Simulation summary

BaZrF6 (R-3m) by DFT-r2SCAN → average volume per atom 16 Å³/atom [measured: BaZrF6 (Cmme): volume = 15.02 Å³/atom (293 K, diffraction)]
Tl2SiCl6 (Fm-3m) by DFT-r2SCAN → ε$_{elec}$ from r2SCAN 3.77
alpha-UB$_{2}$C by DFT-r2SCAN → average volume per atom 11 Å³/atom
RbCuSb2Te4 (Cmcm) by r²SCAN+rVV10 → formation energy per atom -0.3 eV per atom
TiMnH4 (P4/mmm) by DFT-PBEsol → magnetic moment per atom 0.0 μ_B/atom
CrF3 (P63/mmc) by DFT-PBE → formation energy per atom -2.6 eV per atom [measured: CrF3 (R-3c): formation enthalpy = -1159 kJ/mol (298 K)]
ThMgTeO$_{6}$ (P312) by DFT-r2SCAN → magnetic moment per atom 0.0 μ_B/atom
GaMnLa (Amm2) by DFT-r2SCAN → maximum magnetic moment on an individual atom 4.22 μ_B, J$_{s}$ 0.17 T, magnitude of the spin polarization at the Fermi level 29 %, FM stabilisation energy against the most favourable competing order -138 meV per magnetic atom
CdI2-type TiCl$_{2}$ (P$\bar{3}$m1), double counting: following, kelvin: 600 by PBEsol+DMFT at 600 K → smaller of the magnetic-ion shares of the valence and conduction band edge states in DMFT, taken as 0 when no gap exists or a wide band sets it 93 %
BiMgRb (P4/nmm) by r²SCAN+rVV10 → average volume per atom 35 Å³/atom
VCaP$_{2}$Se$_{6}$ (P$\bar{1}$) by r²SCAN+rVV10 → magnetic moment per atom 0.0 μ_B/atom
MgCsAs (P2$_{1}$3) by r²SCAN+rVV10 → formation energy per atom -0.7 eV per atom
TlRbCl$_{4}$ (I4$_{1}$/a) by DFT-r2SCAN → magnetic moment per atom 0.0 μ_B/atom
ScNiAl5Si3 (R3m) by DFT-r2SCAN → magnetic moment per atom 0.0 μ_B/atom
Li$_{2}$MgC$_{2}$O$_{6}$ (R$\bar{3}$) by r²SCAN+rVV10 → crystal density 2.68 g/cm^3, signed distance to the hull of all other phases (positive above) 15 meV per atom, cohesive energy of the solid 5.55 eV per atom
RaLiSF (P4/nmm) by DD-r²SCANH with spin-orbit coupling → minimum direct energy gap less the fundamental gap with the dielectric-dependent hybrid DD-r²SCANH 0.00 eV
LiAl(CO3)2 (R-3) by DFT-HSE06 (remark: without LO-TO splitting) → highest optical phonon frequency at Γ 1493 cm^-1
Cu$_{3}$Zr$_{2}$Mg (P$\bar{3}$m1) by DFT-PBE → shear modulus of elasticity 38 GPa, Young's modulus 102 GPa
CuMgGe (P4/nmm) by DFT-r2SCAN → crystal density 5.41 g/cm^3, signed distance to the hull of all other phases (positive above) 4 meV per atom, D(E$_{F}$) 0.28 per eV per atom
LiAg2BiNiO5 (C2/m) by r²SCAN+U → average volume per atom 13 Å³/atom
Pd2PtCu (P42/mmc) by DFT-r2SCAN (remark: the magnetic order is undecided) → magnetic moment per atom 0.1 μ_B/atom
LaSi2 (P6/mmm) by DFT-PBEsol → ω$_{ln}$ 17.5 meV, intrinsic London penetration depth 45 nm, intrinsic coherence length ξ$_{0}$ 40 nm, superconducting gap anisotropy on the Fermi surface 21 %, λ$_{ep}$⟨(ħω)²⟩ 580 meV²
Mn$_{2}$BaH$_{6}$ (P6/mmm) by DFT-r2SCAN → formation energy per atom -0.3 eV per atom
Ba2Mg10Ge7 (I4/mmm) by DFT-r2SCAN → theoretical band-gap energy 0.0 eV